{"formula": "Pt3Pd", "sg": "Cmmm", "case": "-1% uniaxial strain along [100]", "xc": "DFT (PBEsol)", "first-shell Pd bond distance (max.) [angstrom]": 2.764, "mean transverse strain ε_trans [%]": 0.370}
{"formula": "Ti-Ta-W-Al compound Ti2TaWAl8", "sg": "Imm2, #44", "case": "-0.75% [100] uniaxial strain", "xc": "DFT (PBEsol)", "lattice constant a [angstrom]": 3.855, "lattice constant b [angstrom]": 7.899, "cell length c [angstrom]": 12.13, "density ρ [g cm⁻³]": 6.081, "mean nearest-neighbour (NN) spacing [angstrom]": 2.675, "min. Ta–1NN distance [angstrom]": 2.709}
{"formula": "Ti4CoAl7", "sg": "Imm2", "xc": "AM05", "E_f [eV/atom]": -0.4}
{"formula": "Zn-Ga-Al compound ZnGaAl", "sg": "P4mm, #99", "xc": "DFT (PBEsol)", "E_f [eV/atom]": 0.1}
{"formula": "potassium cobalt bismuth oxide KCo4BiO7", "sg": "Cmc21, #36", "xc": "PBE+U", "highest spin moment of any atom [μB]": 2.640}
{"formula": "PbCl2-type BaF2", "measured": "BaF2 (fluorite, Fm-3m): highest zone-centre phonon = 240.9 cm⁻¹ (single crystal, 300 K, Raman spectroscopy)", "xc": "r2SCAN meta-GGA", "remark": "without LO-TO splitting", "highest-frequency Γ mode without LO–TO splitting [cm-1]": 338}
{"formula": "AlInB2Sb4", "sg": "P-4m2, #115", "case": "-1% (110) biaxial strain", "xc": "revPBE", "calculated energy band gap [eV]": 0.0}
{"formula": "zirconium titanium vanadium nitride ZrTiVN3", "sg": "P3m1, #156", "case": "-1.6% [1-100] uniaxial strain", "xc": "DFT (PBEsol)", "DOS within ~0.2 eV of E_F [states/eV per atom]": 0.486, "strain energy per atom [meV atom⁻¹]": 3.151, "uniaxial stress σ (positive in tension) [GPa]": -6.343}
{"formula": "copper iron silicide Cu3FeSi4", "sg": "R3, #146", "xc": "PET-OMat-S (machine-learned potential)", "volume [Å^3/atom]": 12}
{"formula": "Sc3AlN4", "sg": "Cmmm", "case": "+1% uniaxial strain along [001]", "xc": "r2SCAN meta-GGA", "strain energy per atom [meV atom⁻¹]": 1.308, "uniaxial stress σ (positive in tension) [GPa]": 3.908}
{"formula": "Ga6P4SbAs", "sg": "Cm, #8", "xc": "GFN1-xTB (tight binding)", "volume [Å^3/atom]": 24}
{"formula": "δ-TaNi3", "case": "-3.6% [001] uniaxial strain", "xc": "PET-OMat-S (machine-learned potential)", "strain energy per atom [meV atom⁻¹]": 13.52, "uniaxial stress σ (positive in tension) [GPa]": -9.915}